First-principles data

r²SCAN predicts that HgZn5S5Se [#156] has a strong-absorption onset (α = 10 μm⁻¹) of 3.344 eV, a power reflection coefficient at 589 nm of 20.31 %, a refractive index at 589 nm of 2.635, a k (589 nm) of 0.107, a refractive index at 193 nm of 2.407 and a k (193 nm) of 1.837.
HSE06 gives wurtz-stannite copper zinc germanium selenide a strong-absorption onset (α = 10 μm⁻¹) of 2.079 eV, a power reflection coefficient at 589 nm of 27.90 %, a refractive index at 589 nm of 3.158, a k (589 nm) of 0.481, a refractive index at 193 nm of 2.525 and a k (193 nm) of 1.586.
HSE06+D3 gives SbN9 [R-3] a strong-absorption onset (α = 10 μm⁻¹) of 4.856 eV, a power reflection coefficient at 589 nm of 11.67 %, a refractive index at 589 nm of 2.038, a k (589 nm) of 0.000, a refractive index at 193 nm of 1.775 and a k (193 nm) of 1.056.
r²SCAN predicts that MgCdZnSe3 [#186] (at 3 GPa) has a strong-absorption onset (α = 10 μm⁻¹) of 3.327 eV, a power reflection coefficient at 589 nm of 19.96 %, a refractive index at 589 nm of 2.606, a k (589 nm) of 0.148, a refractive index at 193 nm of 2.453 and a k (193 nm) of 1.619.
HSE06 predicts that Ba2SbAsO6 [#8] has a strong-absorption onset (α = 10 μm⁻¹) of 2.377 eV, a power reflection coefficient at 589 nm of 18.46 %, a refractive index at 589 nm of 2.402, a k (589 nm) of 0.459, a refractive index at 193 nm of 2.098 and a k (193 nm) of 0.504.
r²SCAN predicts that Sn5Ge3O8 [#107] (on the lattice of Pb5Ge3O8) has a strong-absorption onset (α = 10 μm⁻¹) of 2.830 eV, a power reflection coefficient at 589 nm of 23.15 %, a refractive index at 589 nm of 2.855, a k (589 nm) of 0.016, a refractive index at 193 nm of 1.418 and a k (193 nm) of 1.247.
In experiments on CO2 (cubic) at ambient pressure, the refractive index is 1.4 (at 589 nm, solid CO2). PBEsol+D3(BJ) gives carbon dioxide [#136] (at 8 GPa) a strong-absorption onset (α = 10 μm⁻¹) of 7.532 eV, a power reflection coefficient at 589 nm of 7.197 %, a refractive index at 589 nm of 1.733, a k (589 nm) of 0.000, a refractive index at 193 nm of 2.116 and a k (193 nm) of 0.000.
HSE06+D3 predicts that Al2SeSCl2 [#6] (-1.2% uniaxial strain along [010]) has a strong-absorption onset (α = 10 μm⁻¹) of 5.421 eV, a power reflection coefficient at 589 nm of 10.68 %, a refractive index at 589 nm of 1.971, a k (589 nm) of 0.000, a refractive index at 193 nm of 2.873 and a k (193 nm) of 0.644.
HSE06 predicts that Pb2Hf2ZrO8 [#12] (at 15 GPa) has a strong-absorption onset (α = 10 μm⁻¹) of 4.909 eV, a power reflection coefficient at 589 nm of 13.77 %, a refractive index at 589 nm of 2.180, a k (589 nm) of 0.000, a refractive index at 193 nm of 2.678 and a k (193 nm) of 0.700.
In the lab, MoSi2 (C11b, I4/mmm) shows a refractive index of 4.755 (single crystal, at 590.4 nm, along c, ellipsometry). mTASK predicts that β-molybdenum disilicide [#180] has a strong-absorption onset (α = 10 μm⁻¹) of 1.528 eV, a power reflection coefficient at 589 nm of 52.57 %, a refractive index at 589 nm of 5.733, a k (589 nm) of 1.737, a refractive index at 193 nm of 3.125 and a k (193 nm) of 3.485.
B1WC gives AgGaSeSO8 [#12] (C2/m order with 100% unlike pairs) a strong-absorption onset (α = 10 μm⁻¹) of 6.044 eV, a power reflection coefficient at 589 nm of 7.392 %, a refractive index at 589 nm of 1.747, a k (589 nm) of 0.000, a refractive index at 193 nm of 2.016 and a k (193 nm) of 0.187.
As measured, Na3ScF6 (β, P21/c) has a refractive index of 1.368 (at 589 nm, in the basal plane). HSE06 predicts that sodium hexafluoroscandate [#225] has a strong-absorption onset (α = 10 μm⁻¹) of 9.192 eV, a power reflection coefficient at 589 nm of 2.013 %, a refractive index at 589 nm of 1.331, a k (589 nm) of 0.000, a refractive index at 193 nm of 1.412 and a k (193 nm) of 0.000.
AK13 predicts that Cu2InAlSe4 [#39] has a strong-absorption onset (α = 10 μm⁻¹) of 1.429 eV, a power reflection coefficient at 589 nm of 19.18 %, a refractive index at 589 nm of 2.396, a k (589 nm) of 0.570, a refractive index at 193 nm of 2.491 and a k (193 nm) of 1.339.
When Al2O3 (sapphire, R-3c) is measured, the refractive index is 1.768 (single crystal, at 587.6 nm). DD-r2SCANH gives kappa-aluminum oxide a strong-absorption onset (α = 10 μm⁻¹) of 9.832 eV, a power reflection coefficient at 589 nm of 5.452 %, a refractive index at 589 nm of 1.609, a k (589 nm) of 0.000, a refractive index at 193 nm of 1.695 and a k (193 nm) of 0.000.
r²SCAN gives BeHgMgS3 [Imm2] a strong-absorption onset (α = 10 μm⁻¹) of 2.958 eV, a power reflection coefficient at 589 nm of 20.55 %, a refractive index at 589 nm of 2.657, a k (589 nm) of 0.057, a refractive index at 193 nm of 2.820 and a k (193 nm) of 1.436.
As measured, unstrained Ge3N4 (Fd-3m) has a refractive index of 2.4 (Brillouin scattering combined with laser ultrasonics). mBJ predicts that gamma-Ge3N4 [Fd-3m] (-0.8% biaxial strain in the (110) plane) has a strong-absorption onset (α = 10 μm⁻¹) of 5.292 eV, a power reflection coefficient at 589 nm of 15.78 %, a refractive index at 589 nm of 2.318, a k (589 nm) of 0.000, a refractive index at 193 nm of 2.962 and a k (193 nm) of 0.553.
In experiments on KCdF3 (Pnma), the refractive index is 1.46 (at 589 nm). GW (G0W0@r2SCAN) predicts that cubic KCdF3 [Pm-3m] has a strong-absorption onset (α = 10 μm⁻¹) of 8.444 eV, a power reflection coefficient at 589 nm of 2.721 %, a refractive index at 589 nm of 1.395, a k (589 nm) of 0.000, a refractive index at 193 nm of 1.480 and a k (193 nm) of 0.000.
r²SCAN gives double perovskite strontium aluminum tantalate [#225] a strong-absorption onset (α = 10 μm⁻¹) of 4.884 eV, a power reflection coefficient at 589 nm of 12.63 %, a refractive index at 589 nm of 2.103, a k (589 nm) of 0.000 and a refractive index at 193 nm of 1.604.
HSE06 gives InScB2N4 [#156] (on the lattice of InAlB2N4) a strong-absorption onset (α = 10 μm⁻¹) of 4.217 eV, a power reflection coefficient at 589 nm of 17.45 %, a refractive index at 589 nm of 2.435, a k (589 nm) of 0.000, a refractive index at 193 nm of 2.429 and a k (193 nm) of 0.878.
Experimentally, unstrained Bi2O3 (α (bismite), P21/c) has a refractive index of 2.42 (at 589 nm). evGW0@PBEsol gives ε-bismuth(III) oxide (+1% uniaxial strain along [100]) a strong-absorption onset (α = 10 μm⁻¹) of 4.064 eV, a power reflection coefficient at 589 nm of 15.90 %, a refractive index at 589 nm of 2.326, a k (589 nm) of 0.000, a refractive index at 193 nm of 2.400 and a k (193 nm) of 1.593.
TASK gives Ba3PSb [#59] a strong-absorption onset (α = 10 μm⁻¹) of 2.602 eV, a power reflection coefficient at 589 nm of 24.05 %, a refractive index at 589 nm of 2.922, a k (589 nm) of 0.088, a refractive index at 193 nm of 1.534 and a k (193 nm) of 1.692.
HSE06 predicts that hexagonal calcium hydride (started as Cmcm) has a strong-absorption onset (α = 10 μm⁻¹) of 3.610 eV, a power reflection coefficient at 589 nm of 13.70 %, a refractive index at 589 nm of 2.176, a k (589 nm) of 0.000, a refractive index at 193 nm of 2.406 and a k (193 nm) of 1.956.
As measured, BN (F-43m) has a refractive index of 2.117 (cubic (zincblende), at 589 nm, 300 K). PBEsol predicts that boron nitride [#216] has a strong-absorption onset (α = 10 μm⁻¹) of 8.796 eV, a power reflection coefficient at 589 nm of 13.98 %, a refractive index at 589 nm of 2.194, a k (589 nm) of 0.000, a refractive index at 193 nm of 2.488 and a k (193 nm) of 0.000.
HSE06 predicts that ε-FeSi [P213] has a strong-absorption onset (α = 10 μm⁻¹) of 2.251 eV, a power reflection coefficient at 589 nm of 40.14 %, a refractive index at 589 nm of 4.429, a refractive index at 193 nm of 2.727 and a k (193 nm) of 2.111.